DFT results

Within r²SCAN+D3(BJ), ZnNS3 in C2/m (remark: without LO-TO splitting) is found to have a maximum zone-center phonon frequency (no LO-TO splitting) of 783 cm-1.
beta-cristobalite SiO2 in I-42d was studied in GLLB-SC, where its theoretical E$_{gap}$ equals 10.3 eV. Measurements on SiO2 (quartz, P3121) find a band gap of 9.0 eV (approximate).
MgNiO2 in I41/amd was studied in HSE06 (remark: not the ground state), where its cell volume per atom equals 9 A^3/atom.
ordered LaAl$_{0.5}$In$_{0.5}$O$_3$ in P2$_1$/c was studied in MACE-MPA-0+D3(BJ) (machine-learned potential), where its G$_{VRH}$ equals 81.04 GPa, its Hill Young's modulus E$_H$ equals 210.1 GPa, its Hill-averaged Poisson ratio equals 0.296, its v$_L$ (polycrystal) equals 6.395 km/s, its shear sound speed (polycrystalline) equals 3.442 km/s and its elastic-constant Debye temperature T$_D$ equals 492.8 K.
Co$_2$CuIn in P4/mmm was studied in HSE06, where its average DOS within approximately ±0.4 eV of the Fermi level equals 0.243 states/eV per atom, its degree of spin polarisation around E$_F$ equals -10.90 %, its highest Γ-point phonon frequency of the simulation cell equals 241.6 cm-1 and its largest local spin magnetic moment μ$_{spin}$ equals 1.990 μB.
Within r²SCAN+D3(BJ), As$_2$OSe$_2$ in C2/m (remark: doubtful) is found to have a directional harmonic mean hole mass ⟨1/m$_h$*⟩⁻¹ of 0.631 m_e.
Within r2SCAN, SrPdCu$_4$ in P$\bar{6}$m2 is found to have an average DOS within approximately ±0.2 eV of the Fermi level of 0.281 states/eV per atom.
Within r2SCAN, SrCu$_2$GeS$_2$Se$_2$ in C2 is found to have a lowest Γ-point phonon frequency excluding acoustic modes (imaginary reported as negative) of 49.41 cm-1.
Within HSE06, Ba$_2$Au in P$\bar{3}$m1 is found to have an elastic-constant Debye temperature T$_D$ of 93.66 K.
Within r2SCAN, ordered Sn$_{0.0625}$Ge$_{0.75}$Si$_{0.1875}$ in P3m1 is found to have a formation energy per atom of 0.0 eV atom⁻¹.
Within HISS, V$_3$B$_4$ in Immm (uniaxial [100] strain of +2%) is found to have a theoretical E$_{gap}$ of 0.0 eV.
Within HISS, BaSr$_2$In in I4/mmm is found to have a C$_{33}$ of 19.17 GPa, a C$_{44}$ of 13.04 GPa, a Hill-averaged Poisson ratio of 0.230, a v$_L$ (polycrystal) of 2.814 km/s, a shear sound speed (polycrystalline) of 1.666 km/s and an elastic-constant Debye temperature T$_D$ of 151.1 K.
Within HSE06, L10 CoPt in P4/mmm (+1.2% uniaxial strain along [110]) is found to have a magnetic moment per atom of 1.3 μB/atom. Measurements on unstrained CoPt (P4/mmm) find a net moment of 1.2 μB/atom.
ordered Ga$_{0.75}$Al$_{0.25}$As$_{0.5}$Sb$_{0.5}$ in R3m was studied in GAM, where its G$_{VRH}$ equals 31.49 GPa, its Hill Young's modulus E$_H$ equals 76.66 GPa, its C$_{11}$ equals 89.64 GPa, its C$_{12}$ equals 25.12 GPa, its C$_{13}$ equals 19.32 GPa and its C$_{33}$ equals 99.82 GPa.
In$_3$YSb$_2$Te$_6$ in Cm was studied in LDA, where its theoretical smallest valence-to-conduction band gap at the same k-point equals 0.751 eV.
Within r2SCAN, HfAuAl in F$\bar{4}$3m is found to have an a of 6.237 angstrom, a volumetric mass density of 11.02 g/cc, a mean nearest-neighbor separation of 2.701 angstrom and a minimum nearest-neighbour distance for Au of 2.701 angstrom.
Ga3AlN4 in P3m1 (+2.4% biaxial strain in the (0001) plane) was studied in PBEsol, where its cell volume per atom equals 12 A^3/atom.
C in R$\bar{3}$m (uniaxial [0001] strain of +1.2%) was studied in vdW-DF-C09, where its E$_{strain}$ equals 0.285 meV atom⁻¹ and its uniaxial normal stress (compression negative) equals 0.788 GPa.
LaHgHfP$_3$ in P2$_1$/m (in the LaHgHfAs$_3$ lattice) was studied in r2SCAN, where its mean nearest-neighbor separation equals 2.629 angstrom and its average P-site bond length (first coordination sphere) equals 2.777 angstrom.
TaMo6 in R-3m was studied in r²SCAN+D3(BJ), where its average DOS within approximately ±0.2 eV of the Fermi level equals 0.472 states/eV per atom.
Cu$_3$Sn in I4/mmm (in the Cu$_3$Ge lattice) was studied in r2SCAN, where its ab-plane electron-phonon resistivity at 300 K equals 3.166 μΩ-cm, its phonon resistivity ρ$_{ph}$ parallel to c at T = 300 K equals 3.527 μΩ-cm, its λ$_e$-ph equals 0.171 and its electronic mean free path ℓ at 300 K equals 29.50 nm. As measured, unstrained Cu3Sn (Cmcm) has a resistivity of 8.93 μΩ cm (polycrystal, 295 K, van der Pauw). As measured, unstrained Cu3Sn (ε, orthorhombic, Cmcm) has a resistivity of 8.8 μΩ cm.
Within HSE06, CsTaO$_3$ in Cmmm is found to have a formation energy per atom of -2.5 eV atom⁻¹.
Within MACE-MPA-0 (machine-learned potential), Cu3Au-type Pt$_3$Sn (biaxial ε$_∥$ = +1%, (111) plane) is found to have a lowest Γ-point phonon frequency excluding acoustic modes (imaginary reported as negative) of 76.10 cm-1.
Within TM, Ti2MoCu in P4/mmm is found to have an average DOS within approximately ±0.2 eV of the Fermi level of 1.001 states/eV per atom and an average Fermi velocity of 3.134 10⁵ m/s.
Sr4BeCdP2As2 in Pm was studied in SCAN, where its theoretical smallest valence-to-conduction band gap at the same k-point equals 0.794 eV.
Pb$_6$S$_3$Se$_2$Te in C2/m was studied in HSE06 (remark: doubtful), where its directional harmonic mean hole mass ⟨1/m$_h$*⟩⁻¹ equals 0.143 m_e.
Li$_3$AuSe$_2$ in R$\bar{3}$c was studied in HSE06, where its theoretical E$_{gap}$ equals 3.1 eV.
Within rVV10, VSeBr in P2$_1$/m is found to have a cell volume per atom of 23 A^3/atom.
In2AlP2As in P-3m1 was studied in r2SCAN, where its incompressibility equals 87 GPa.
Pd$_5$Zn in Cmmm was studied in r2SCAN, where its formation energy per atom equals -0.2 eV atom⁻¹.
cubic Li$_3$Sb was studied in PBEsol0, where its theoretical E$_{gap}$ equals 1.9 eV. In experiments on it, the band gap is 1.25 eV (β).
Within r2SCAN, Sr3La4O9 in R32 (on the lattice of Ba3La4O9) is found to have a theoretical E$_{gap}$ of 3.4 eV.